[r2SCAN, from the optical spectrum] Sc5S7 (C2/m, #12): conduction-electron plasma energy = 2.05 eV
[DD-RSH-CAM with spin-orbit coupling] Mg4ZnSe5 (R3m, #160): theoretical excess of the smallest direct bandgap over the fundamental bandgap at the DD-RSH-CAM level = 0.00 eV
[hybrid DFT (HSE06)] CaSi2O5 (Pbam, #55): theoretical smallest direct band-gap energy Eg,dir = 7.29 eV
[r2SCAN+rVV10] Li6MgPd12 (R-3, #148): ratio of the second-largest to the largest principal plasma energy = 0.78, fraction of incident solar radiation absorbed by a flat surface = 37 %, visible light transmission (VLT) at 10 nm film thickness = 25 %, −ε′/ε″ (1064 nm) = 0.36, power reflection coefficient at 1064 nm = 68 %, absolute reflectance anisotropy between polarizations at 1064 nm = 5 points
[DFT (r2SCAN)] Ca3IrO6 (P21/c, #14): E_f = -2.37 eV per atom
[DFT (r2SCAN)] Y4PtZn (F-43m, #216): E_f = -0.61 eV per atom
[hybrid DFT (HSE06)] LuWO4 (P2/c): magnetization M = 0.00 μB/atom
[hybrid DFT (HSE06)] CaGd4O7 (P-1, #2): theoretical smallest direct band-gap energy Eg,dir = 5.33 eV
[Boltzmann equation in r2SCAN] YAlO3 (Pnma), temperature: 600: average lattice thermal conductivity at 600 K (r2SCAN) = 5.65 W/(m K), lattice contribution to the thermal conductivity along the least conducting axis at 600 K, calculated by solving the BTE with the r²SCAN functional = 5.02 W/(m K), r2SCAN Boltzmann-transport lattice thermal conductivity anisotropy (highest/lowest direction) at 600 K = 1.22, mean relative phonon linewidth at 600 K (BTE, r2SCAN) = 3.40 %, relative coherence contribution to the lattice thermal conductivity at 600 K (BTE, r2SCAN) = 16.00 %
[DFT (r2SCAN)] MnPt7Ge2 (I4/mmm, #139): V/N = 16.0 Å3/atom
[DFT (r2SCAN)] CuAlTeSe (Cc, #9): modulus of rigidity (G) = 29 GPa, elastic modulus = 76 GPa
[DFT-PBEsol] ScNi (Pm-3m), (111) surface, no spin: WF = 3.36 eV
[r2SCANh] Bi2O2(TeO3) (Aem2): static εr = 28.7; vs experimental value: static permittivity 62 (single crystal, along a, 295 K, AC dielectric measurement)
[DFT (r2SCAN)] MgSnAsP (I212121, #24): magnetization M = 0.00 μB/atom
[r2SCAN with the coupling to phonons] ZrNb2C2 (R-3m, #166), spin-orbit: if heavy: Sommerfeld constant from r2SCAN with any spin-orbit coupling correction included = 3.28 mJ/(mol K²)
[DFT (r2SCAN)] Ho2Ni2Cd3 (Cmmm, #65): V/N = 20.1 Å3/atom